Computed values

| crystal | symmetry | system | method | remark | result | expt. |
|---|---|---|---|---|---|---|
| cobalt silicide (Co7Si4) | No. 187 | without spin polarization | DFT (r2SCAN) | doubtful: the average over energy may be far from the value at the Fermi level itself, and can even change the other way | density of states N(E) averaged over approximately EF ± 0.4 eV 0.989 states/eV per atom | - |
| strontium niobium titanium oxide (Sr2NbTiO6) | No. 123 | at 8 gigapascals | DFT-PBEsol | - | (V − V0)/V0 -3.882 % | - |
| hexagonal BN | - | -0.8% strain applied along the [1-100] axis | HSEsol | doubtful: the cell may not be fully relaxed | computed energy gap 4.8 eV | unstrained BN (hexagonal, P63/mmc): band gap = 6.4 eV (approximate) |
| rock salt AlN | - | sheared by +2.4% between the [001] and [110] axes | DFT-PBEsol | doubtful: differences from other cells or methods may come from unequal k-meshes, smearings or other settings; without LO-TO splitting | top zone-centre optical mode 468 1/cm | AlN (F-43m): highest zone-centre phonon = 646 cm⁻¹ (film, infrared spectroscopic ellipsometry) |
| tantalum vanadium carbide (Ta3VC4) | No. 47 | in the unit cell of Ta3NbC4 | DFT-PBEsol | - | density of states N(E) averaged over approximately EF ± 0.2 eV 0.410 states/eV per atom | - |
| chromium sulfide (CrS2) | No. 164 | +1.6% (0001) biaxial strain | rev-vdW-DF2 | - | volume per atom 17 Å^3/atom | - |
| barium hafnium titanium oxide (Ba2HfTiO6) | No. 123 | at 8 gigapascals | hybrid DFT (HSE06) | - | computed minimum direct band gap 3.916 eV | - |
| lead zirconium titanium oxide (Pb2ZrTiO6) | No. 99 | - | DFT-PBEsol | - | static dielectric constant ε0 134 | PbZr0.5Ti0.5O3 (tetragonal perovskite, mainly c-axis oriented, slight rhombohedral content, P4mm): static permittivity = 250 (film, along c, 300 K, LCR meter) |
| Fe7Ni | C2/m | +1.6% uniaxial strain along [100] | DFT-PBE | - | longest Ni bond length in the first coordination shell 2.513 Å; mean transverse strain ε_trans -0.402 % | - |
| Zn2STe | Cm | - | SevenNet-0 (machine-learned potential) | - | ΔEf -0.6 eV atom⁻¹ | - |
| HfZrGe2O8 | No. 82 | +0.8% (001) biaxial strain | revTPSS | doubtful | orientationally averaged effective hole mass (harmonic average) 3.284 m_0 | - |
| WMoGe2Si2 | No. 8 | +2% (001) biaxial strain | DFT (r2SCAN) | - | volume per atom 15 Å^3/atom | - |